{"formula": "Mg₅Pd₄Ni", "sg": "P4/mmm", "xc": "TPSS", "remark": "doubtful", "electronic density of states near the Fermi level (within about 0.2 eV) [states/eV per atom]": 0.330}
{"formula": "Sr₄Sb₂S", "sg": "I4/mmm", "xc": "PBEsol", "ΔE_f [eV atom⁻¹]": -1.3}
{"formula": "La₃Mn₂O₇", "sg": "I4/mmm", "xc": "mBEEF", "remark": "doubtful: it includes the strain energy of another functional's geometry", "ΔE_f [eV atom⁻¹]": -3.0}
{"formula": "ZrNi₃Ge₂", "sg": "P6₃/mmc", "xc": "PET-OMat-S (machine-learned potential)", "elastic tensor component C44 [GPa]": 63.43, "Poisson's ratio ν_H in the Hill approximation": 0.336, "longitudinal wave speed c_L in a polycrystal [km/s]": 5.338, "transverse elastic wave velocity in the polycrystal [km/s]": 2.655, "Debye characteristic temperature from elastic data [K]": 368.6}
{"formula": "YPt7", "sg": "Fm-3m", "case": "on the lattice of ScPt7", "xc": "HSE06", "remark": "doubtful", "electronic density of states near the Fermi level (within about 0.2 eV) [states/eV per atom]": 0.719}
{"formula": "SrScS₂", "sg": "Imma", "case": "C2/m order", "xc": "r²SCAN", "electronic density of states near the Fermi level (within about 0.4 eV) [states/eV per atom]": 0.433, "total-energy difference E − E(ordered R3̄m) [meV atom⁻¹]": 74.91}
{"formula": "NiAs-type TiTe", "observed": "volume 20.34 Å³/atom (diffraction)", "xc": "r2SCAN+D3(BJ)-ATM", "volume per atom [Å³ per atom]": 21}
{"formula": "TiWO5", "sg": "Pmc21", "xc": "PBEsol", "incompressibility [GPa]": 31}
{"formula": "C₂H₆N₁₀S₂", "sg": "P1̄", "case": "+1% biaxial strain in the (001) plane, other dimensions held", "xc": "HSE06+D3", "theoretical band gap [eV]": 3.5}
{"formula": "CaSbO3", "sg": "R-3", "case": "+1.5% shear strain between [11-20] and [0001]", "xc": "PBE0", "lowest photon energy hν with α ≥ 10 μm⁻¹ [eV]": 3.847, "power reflection coefficient at 589 nm [%]": 13.79, "n at 589 nm": 2.182, "extinction coefficient k at 589 nm": 0.000, "n at 193 nm": 2.410, "extinction coefficient k at 193 nm": 0.636}
{"formula": "TaIrCo₆", "sg": "P4/mmm", "xc": "LDA", "remark": "doubtful: it includes the strain energy of another functional's geometry", "ΔE_f [eV atom⁻¹]": -0.1}
{"formula": "Sn₂S₃Te", "sg": "P3m1", "case": "+3% uniaxial strain along [1-100]", "xc": "rMS-RPBEl", "electronic density of states near the Fermi level (within about 0.2 eV) [states/eV per atom]": 0.238}